We ran DFT-r2SCAN on NbSbO₅ (space group Cc, no. 9) and found that its modulus of rigidity is 26 GPa and its Young's modulus of elasticity is 64 GPa.
We ran r2SCAN+rVV10 on NaNi₃S₃ (space group P6₃/m, no. 176) and found that its average volume per atom is 16 Å³ per atom.
We ran r2SCAN, for the best-conducting or the mean polarisation on MgNiGe (space group Pnma) (remark: above a zero of ε1 at 2.54 eV that is too damped to count) and found that its lowest plasmon energy ħω_p (highest-conductivity or averaged polarization) is 16.74 eV.
When Ti3GeC2 (space group P63/mmc) is calculated with DFT-r2SCAN, the phonon-limited resistivity at room temperature along the most conductive direction (r2SCAN) is 15.30 μΩ·cm.
When CdGa₅O₈ (space group F4̄3m, no. 216) is calculated with DFT-r2SCAN, the total magnetic moment per atom is 0.0 μB/atom.
We ran DFT-HSE06 on ZnZrNb₂O₈ (space group C2/c, no. 15) and found that its heat of formation is -2.8 eV per atom.
We ran DFT-r2SCAN on MgNi₅B₂ (101) (space group Immm, no. 71) (spin-restricted) and found that its WF is 4.6 eV.
We ran DFT-r2SCAN on BaSr₂Au₂ (101) (space group P2₁/m, no. 11) and found that its γ_surf is 0.5 J m⁻².
We ran Boltzmann equation in r2SCAN+rVV10 on AgCd₂GaTe₄ (space group I4̄2m, no. 121) and found that its fraction of the phonon thermal conductivity carried by interband tunneling at room temperature (r2SCAN BTE) is 4.00 %, its ratio of maximum to minimum directional lattice thermal conductivity at room temperature from the Boltzmann transport equation with the r2SCAN functional is 1.03, its lowest principal lattice thermal conductivity at room temperature from the phonon Boltzmann equation with r2SCAN force constants is 2.04 W/(m K), its average frequency-normalised phonon linewidth at room temperature (Boltzmann transport, r2SCAN) is 3.00 %, its average lattice thermal conductivity at room temperature from the Boltzmann transport equation with r2SCAN is 2.06 W/(m K) and its mean phonon thermal conductivity κ_ph at room temperature and 20 nm grain size calculated using r2SCAN with van der Waals corrections is 0.708 W/(m K).
When La₁₀Si₈O₃ (space group P6/mmm, no. 191) is calculated with r2SCAN+rVV10, the total magnetic moment per atom is 0.0 μB/atom.
We ran DFT-HSE06 on Ba₂ZnTeO₆ (space group Fm3̄m, no. 225) (temperature: 300) and found that its BTE-predicted c-direction phonon thermal conductivity κ_ph at room temperature in HSE06 is 3.76 W/(m K).
We ran DFT-r2SCAN on Pt₅ZnAs (space group P4/mmm, no. 123) and found that its Fermi velocity (RMS average) is 4.84 10⁵ m/s, its plasma frequency along the a axis is 4.26 eV, its plasma frequency along the b axis is 4.26 eV and its ħω_p,c is 4.14 eV.
We ran derived from AMSET without the carriers' screening of phonons (r2SCAN's bands fitted to HSE06's, with spin-orbit coupling), and from the phonons' Boltzmann equation (r2SCAN+rVV10) on MgHg₃S₄ (space group I4̄2m, no. 121) (temperature: 900, bands: hse06, carriers: holes, doping: 19) and found that its dimensionless figure of merit at 900 K, optimized over hole concentration, with the phonon thermal conductivity scaled from 300 K is 2.19.
We ran DFT-r2SCAN on ZrRu₂Au (space group P4/mmm, no. 123) and found that its current spin polarisation (positive for majority spin) is 0.00 %, its lowest Drude plasma frequency in any crystal direction is 5.13 eV, its largest plasma energy ħω_p along any direction is 5.92 eV, its resistivity–MFP product is 8.3 10⁻¹⁶ Ω m², its best-axis ρλ product is 7.5 10⁻¹⁶ Ω m² and its resistivity times electron mean free path along the axis where the product is largest is 10.7 10⁻¹⁶ Ω m².
When BaRu₂O₆ (space group P3̄1m, no. 162) is calculated with DFT-r2SCAN, the ρ_calc is 5.38 g cm⁻³, the energy above the convex hull of competing phases is -34 meV/atom and the atomisation energy per atom is 5.19 eV per atom.
When NaAu₄Ga₂ (space group P2₁/c, no. 14) is calculated with DFT-r2SCAN, the heat of formation is -0.3 eV per atom.
We ran DFT-HSE06 on Ag₂InGaS₄ (space group I4̄, no. 82) and found that its HSE06 BTE lattice thermal conductivity κ_L in the best-conducting direction at room temperature is 1.44 W/(m K).
Experimentally, TlInTe2 (I4/mcm) has a band gap of 0.86 eV (indirect). We ran DD-RSH-CAM with spin-orbit coupling on tetragonal TlInTe2 (space group I4/mcm) and found that its calculated electronic band gap is 0.8 eV.
In experiments on TmAgTe2 (P-421m), the density is 7.78 g/cm³ (tetragonal, AgGdTe2 type, X-ray). We ran DFT-r2SCAN on TmAgTe2 (space group P-421m) and found that its ρ_calc is 7.63 g cm⁻³ and its energy above the convex hull of competing phases is 5 meV/atom.
We ran r2SCAN+rVV10 on ZnSiBi₂ (space group P4̄m2, no. 115) and found that its modulus of rigidity is 22 GPa and its Young's modulus of elasticity is 58 GPa.
We ran DFT-r2SCAN on chalcopyrite ZnSiAs₂ (space group I4̄2d, no. 122) (temperature: 300, carriers: electrons, doping: 19) and found that its AMSET input longitudinal modulus is 142 GPa.
We ran phonons alone in r2SCAN, at 300 K on Zr₂InN (space group P6₃/mmc, no. 194) and found that its electron λ_mfp(300 K) is 6.61 nm.
In experiments on SrGeO3 (Pm-3m), the bulk modulus is 203 GPa (powder, synchrotron X-ray diffraction at 22-55 GPa). We ran DFT-r2SCAN on SrGeO₃ (space group R3̄, no. 148) and found that its bulk modulus B_0 is 139 GPa.
We ran DFT-r2SCAN on TaFeGe (space group Pnma) (no spin) and found that its ρ_calc is 12.30 g cm⁻³, its atomisation energy per atom is 5.67 eV per atom and its DOS at E_F is 0.726 per eV per atom.